orthorhombic yttrium indate, (010) biaxial strain, ε = -0.8%; DFT (r2SCAN); volume per atom 12.9 Å^3/atom [lab value: unstrained YInO3 (P63cm): volume 13.86 Å³/atom (diffraction)]
RbK₅P₂ (rubidium potassium phosphide) in #156; hybrid DFT (HSE06); volume per atom 36.2 Å^3/atom